hybrid DFT (HSE06) run on cadmium orthosilicate (Cd2SiO4) (space group Fddd, #70) finished: theoretical minimum direct band gap = 3.32 eV
hybrid DFT (HSE06) run on WNaCsOF6 (space group Cmc2_1, #36) finished: theoretical minimum direct band gap = 6.94 eV, theoretical band-gap energy (incl. SOC) = 6.85 eV
hybrid DFT (HSE06) run on TaInN2 (space group Pna2_1, #33) finished: theoretical minimum direct band gap = 2.76 eV, theoretical band-gap energy (incl. SOC) = 2.63 eV
hybrid DFT (HSE06) run on PtSr (space group Fm-3m, #225) finished: theoretical minimum direct band gap = 0.41 eV, theoretical band-gap energy (incl. SOC) = 0.24 eV
hybrid DFT (HSE06) run on BeSi4O9 (space group Cc, #9) finished: theoretical minimum direct band gap = 7.62 eV, mass density = 2.31 g/cm3, energy above the lowest-energy combination of other phases = 32 meV atom⁻¹
hybrid DFT (HSE06) run on GeSi4H2 (space group Cmcm, #63) finished: theoretical minimum direct band gap = 1.51 eV, theoretical band-gap energy (incl. SOC) = 1.51 eV
hybrid DFT (HSE06) run on silica (SiO2) (space group Cmc2_1, #36) finished: theoretical minimum direct band gap = 7.72 eV [experiment: SiO2 (P42/mnm): optical gap = 8.75 eV (single crystal, 290 K, optical absorption threshold)]
hybrid DFT (HSE06) run on GdLu7Mo12O48 (space group P1) finished: theoretical minimum direct band gap = 5.02 eV